Calculations on Ni3Si4 (C2/m) (+1.2% (010) biaxial strain) with r2SCAN yield a unit-cell edge length a of 10.90 Å, a length of lattice vector b of 3.574 Å, a c lattice constant of 4.688 Å, a crystal density of 5.410 g/cm^3, a mean nearest-neighbour distance of 2.317 Å and a d_min(Ni–first shell) of 2.295 Å. Calculations on Mn6CAs2 (P-31m) (at p = 10 GPa) with PBEsol yield a unit-cell edge length a of 4.517 Å, a c lattice constant of 5.724 Å, a crystal density of 8.070 g/cm^3 and a mean nearest-neighbour distance of 1.992 Å. Calculations on WZnN2 (P6_3/mmc) with r2SCAN yield a unit-cell edge length a of 2.904 Å, a c lattice constant of 10.77 Å, a crystal density of 11.71 g/cm^3 and a mean nearest-neighbour distance of 2.135 Å. Calculations on ZnPdLa (Pnma) (-2% [001] uniaxial strain) with r2SCAN yield a unit-cell edge length a of 7.192 Å, a length of lattice vector b of 4.506 Å, a c lattice constant of 7.952 Å, a crystal density of 8.008 g/cm^3, a mean nearest-neighbour distance of 2.776 Å and a d_min(Zn–first shell) of 2.688 Å. Calculations on NiHfSi3 (P2/m) with PBEsol yield a unit-cell edge length a of 3.863 Å, a length of lattice vector b of 3.744 Å, a c lattice constant of 10.25 Å, a crystal density of 7.334 g/cm^3, a mean nearest-neighbour distance of 2.310 Å and a β angle of the conventional unit cell of 100.9 degrees. Calculations on NbHf2Se6 (C2/m) with r2SCAN+D3(BJ) yield a unit-cell edge length a of 16.46 Å, a length of lattice vector b of 3.650 Å, a c lattice constant of 7.634 Å, a crystal density of 6.972 g/cm^3, a mean nearest-neighbour distance of 2.630 Å and a β angle of the conventional unit cell of 106.5 degrees. Calculations on CdCrO6I (P-31c) (ferromagnetic) with r2SCAN yield a unit-cell edge length a of 5.115 Å, a c lattice constant of 9.651 Å, a crystal density of 5.883 g/cm^3 and a mean nearest-neighbour distance of 1.947 Å. When TaPb2ScO6 (Fm-3m) is measured, a = 8.136 Å (powder X-ray diffraction). With HSE06, we obtain for cubic double perovskite TaPb2ScO6 a unit-cell edge length a of 8.130 Å, a crystal density of 9.100 g/cm^3 and a mean nearest-neighbour distance of 2.169 Å. Calculations on Co4FePtNi12 (P-1) (-2% uniaxial strain along [100]) with PBEsol yield a unit-cell edge length a of 4.214 Å, a length of lattice vector b of 6.576 Å, a c lattice constant of 7.475 Å, a crystal density of 10.31 g/cm^3, a mean nearest-neighbour distance of 2.427 Å and a d_min(Ni–first shell) of 2.418 Å. With r2SCAN, we obtain for Ga3In4As4Sb3 (R3m) (-2% biaxial strain in the (0001) plane) a unit-cell edge length a of 4.244 Å, a c lattice constant of 74.92 Å, a crystal density of 5.684 g/cm^3, a mean nearest-neighbour distance of 2.547 Å, a d_min(In–first shell) of 2.618 Å and a maximum distance from In to its first-shell neighbors of 2.831 Å. When Ir3V (L1_2, Pm-3m) at ambient pressure is measured, a = 3.812 Å. Calculations on L12 Ir3V (at p = 2 GPa) with r2SCAN yield a unit-cell edge length a of 3.802 Å, a crystal density of 18.96 g/cm^3, a mean nearest-neighbour distance of 2.689 Å and a ⟨d⟩ from the V site to its 12 NNs of 2.689 Å. With PBEsol, we obtain for Sn4PtIr3Mn4 (P-43m) (moments aligned in the same direction) a unit-cell edge length a of 6.078 Å, a crystal density of 10.85 g/cm^3 and a mean nearest-neighbour distance of 2.624 Å. Calculations on SnMo2ZrTe8 (P2/m) (at p = 4 GPa) with r2SCAN+rVV10 yield a unit-cell edge length a of 6.637 Å, a length of lattice vector b of 3.708 Å, a c lattice constant of 12.73 Å, a crystal density of 7.543 g/cm^3, a mean nearest-neighbour distance of 2.796 Å and a ⟨d⟩ from the Te site to its 3 NNs of 2.811 Å. With r2SCAN+D3(BJ), we obtain for GaBr2I (C2/m) (at p = 4 GPa) a unit-cell edge length a of 11.81 Å, a length of lattice vector b of 6.973 Å, a c lattice constant of 7.018 Å, a crystal density of 4.917 g/cm^3, a mean nearest-neighbour distance of 2.348 Å and a d_min(Ga–first shell) of 2.257 Å. As measured, unstrained HfN (NaCl type, Fm-3m) has a = 4.5 Å. As measured, unstrained HfN (cubic, Fm-3m) has a density of 13.9 g/cm³. With r2SCAN, we obtain for rock-salt HfN (Fm-3m) (-1.2% uniaxial strain along [111]) a unit-cell edge length a of 4.518 Å, a crystal density of 13.86 g/cm^3, a mean nearest-neighbour distance of 2.259 Å, a d_min(Hf–first shell) of 2.259 Å, a maximum distance from Hf to its first-shell neighbors of 2.259 Å and an avg. transverse strain ε_T of 0.362 %. With HSE06, we obtain for CoCs2SeSF (Cm) (+2% [11-20] uniaxial strain) a unit-cell edge length a of 6.566 Å, a length of lattice vector b of 3.744 Å, a c lattice constant of 11.48 Å, a crystal density of 5.354 g/cm^3, a mean nearest-neighbour distance of 2.661 Å and a d_min(Co–first shell) of 2.396 Å.